DFT results

TaWS2Se2 (space group P3m1, #156), at 2 GPa | DFT-LDA | density of states within about 0.2 eV of the Fermi level: 0.434 states/eV per atom
La2TiFeO6 (space group R-3, #148), (0001) biaxial strain, ε = +2% | SevenNet-l3i5 (machine-learned potential) | volume: 13.0 Å³/atom
Sc3TiN4 (space group Pm-3m, #221) | DFT (PBE) | density: 4.520 g/cm³ | mean distance to the nearest neighbour: 2.222 Å | lattice constant a: 4.443 Å | mean distance from the Ti site to its 6 nearest neighbours: 2.222 Å
GaInAsSb (space group R3m, #160) | PET-OMat-S (machine-learned potential) (remark: without LO-TO splitting) | highest zone-center phonon: 229 cm-1
β-bismuth monoiodide, +1% (100) biaxial strain, out-of-plane dimension fixed | r2SCAN+D3(BJ) | calculated smallest direct gap: 0.876 eV [experimental value: BiI (C2/m): band gap 0.14 eV (ARPES on cleaved)]
CdSn3O4 (space group Pmm2, #25), at 1.5 GPa | r2SCAN+D3(BJ) | volume: 16.3 Å³/atom
Co3PdCu2 (space group P3m1) | DFT (PBEsol) | density: 9.807 g/cm³ | mean distance to the nearest neighbour: 2.476 Å | lattice constant a: 2.547 Å | lattice constant c: 12.37 Å | mean distance from the Cu site to its 12 nearest neighbours: 2.533 Å
RuIr3Ni2Si3 (space group P3m1, #156), -2% uniaxial deformation along [0001] | PET-OMAD-S (machine-learned potential) | energy relative to the unstrained cell: 2.410 meV/atom | uniaxial stress, positive in tension: -2.623 GPa